InO₃Y (No. 156) by revPBE → average volume per atom 13.5 Å³ per atom; vs experimental value: InO3Y (P63cm): volume 13.86 Å³/atom (diffraction)
KAg2TaS4 (I-42m) by PBE → average volume per atom 26.2 Å³ per atom
I₂Mn (No. 12), -0.8% strain applied along the [010] axis by rev-vdW-DF2 → average volume per atom 32.5 Å³ per atom
Zr3CN (R3c) by PET-OMat-S (machine-learned potential) → C44 95.53 GPa, νH 0.269, longitudinal sound velocity vl (polycrystalline) 6.773 km/s, polycrystalline transverse sound velocity 3.809 km/s, ΘD (elastic) 511.9 K